Computed values

AM05 run on MoZrCN in P4/mmm finished: E_f = -0.78 eV per atom
PW91 run on lutetium orthotantalate (LuTaO4) in P2_1 finished: lowest zone-centre optic mode frequency (negative when imaginary) = 107.3 1/cm
PBE+U run on AgNi5Na7O10 in Cm finished: mean atomic volume = 13.6 Å³/atom
DFT-PBEsol run on AlGaSc2S6 in R3 finished: ρ = 3.283 g cm⁻³, avg. NN distance r_NN = 2.405 Å, cell parameter a = 6.291 Å, unit-cell parameter c = 16.78 Å, mean distance between the sulfur site and the 4 closest atoms = 2.509 Å
DFT-PBEsol run on AlInMgO4 in R3m, (0001) plane strained biaxially by -0.8% finished: cell parameter a = 3.259 Å, unit-cell parameter c = 25.35 Å, ρ = 4.917 g cm⁻³, avg. NN distance r_NN = 1.942 Å, minimum distance from Al to its nearest neighbors = 1.866 Å, first-shell Al bond distance (max.) = 1.882 Å
DFT-PBEsol run on CrMoB8 in C2/m, +1.6% axial strain in the [010] direction finished: average DOS within approximately ±0.2 eV of the Fermi level = 0.112 states/eV per atom, elastic strain energy = 2.651 meV/atom, uniaxial normal stress (compression negative) = 6.964 GPa
MACE-MPA-0 (machine-learned potential) run on HfCrN2 in P-3m1 finished: mean atomic volume = 10.7 Å³/atom
DFT-PBE run on InSc6N7 in Immm, -1.5% axial strain in the [010] direction finished: mean atomic volume = 11.7 Å³/atom
rVV10 run on BeSnS2 in P-6m2 (remark: without LO-TO splitting) finished: highest-frequency Γ mode without LO–TO splitting = 623 1/cm
DFT-PBEsol run on Ca3Zr3Sn2C2 in P-4m2, -1% biaxial strain in the (100) plane finished: mean atomic volume = 20.2 Å³/atom
PBE+D3(BJ) run on pseudocubic cadmium indium selenide, -3.6% axial strain in the [100] direction finished: theoretical E_g^dir = 0.916 eV [experiment: unstrained CdIn2Se4 (α, P-42m): smallest direct gap = 1.73 eV (absorption edge)]
DFT-PBEsol run on Ag2S in Cmcm, started as Cmc21 finished: mean atomic volume = 19.4 Å³/atom [experiment: Ag2S (P21/c): volume = 18.90 Å³/atom (diffraction)]